Calculated properties

## NaFeS₃ (R3̄)
PBEsol results
volume per atom: 18.6 Å3/atom

## Rb4H4TeS3 (Cm)
PBEsol results
volume per atom: 24.6 Å3/atom

## Sc₂Cl₂I₃Br (P1)
rVV10 results
volume per atom: 34.0 Å3/atom

## Si2N2O (Cmc21), -1.6% biaxial strain in the (100) plane
OFR2 results
volume per atom: 11.6 Å3/atom
measured: unstrained Si2N2O (Cmc21): volume = 11.81 Å³/atom (diffraction)

## MgSc₂Rh (P4mm), at 6 GPa
HISS results
volume per atom: 18.5 Å3/atom

## beta-AuSe, +1.5% uniaxial strain along [001]
HSE06+D3(BJ) results
volume per atom: 22.3 Å3/atom
measured: unstrained AuSe (C2/m): volume = 23.02 Å³/atom (diffraction)

## TiMoN (Imma)
r²SCAN results
volume per atom: 12.0 Å3/atom

## Cu2O (Pn-3m)
SCAN+rVV10 results
volume per atom: 12.7 Å3/atom
measured: volume = 12.97 Å³/atom (diffraction)

## SrYAu₂Ga₂ (P3̄m1)
PBEsol results
volume per atom: 22.2 Å3/atom

## BeCu2Br4 (I-42m)
r²SCAN results
volume per atom: 23.8 Å3/atom

## ZnAu₂Al (P6₃/mmc)
LDA results
volume per atom: 16.5 Å3/atom

## WMoRuNi (Pmmm)
PET-OMat-S (machine-learned potential) results
volume per atom: 14.0 Å3/atom

## ZnNi2Cu3 (P6/mmm)
PET-OMat-S (machine-learned potential) results
volume per atom: 12.9 Å3/atom

## HfZr₂Ga₃Al₆ (Fmmm)
r²SCAN results
volume per atom: 17.3 Å3/atom

## SrIn₄Bi₂ (C2/m)
r²SCAN results
volume per atom: 30.1 Å3/atom

## LaCu₂Ga₃ (P6/mmm)
r²SCAN results
volume per atom: 17.3 Å3/atom

## LiHfIrGe (F4̄3m)
LDA results
volume per atom: 14.5 Å3/atom

## Sc₂InGaN₄ (P2/m)
PBEsol results
volume per atom: 11.1 Å3/atom

## MnSc₂O (R3m)
SevenNet-l3i5 (machine-learned potential) results
remark: doubtful: it relaxed to a cell whose proportions differ from the given one's by over 8%
volume per atom: 18.4 Å3/atom

## Sn₃Si₅GeC₃ (Cm), +3% biaxial strain in the (001) plane
PBEsol results
volume per atom: 19.0 Å3/atom

## CuAgGe4P6 (Cm)
HSE06 results
volume per atom: 20.1 Å3/atom

## Sr₂Al₂O₅ (C2/m)
MACE-MPA-0 (machine-learned potential) results
volume per atom: 13.2 Å3/atom

## NaLi₂BrI₂ (I4/mmm), at 3 GPa
PET-OMat-S (machine-learned potential) results
volume per atom: 24.4 Å3/atom

## NiAuBi3 (P21/m)
HSE06 results
volume per atom: 24.7 Å3/atom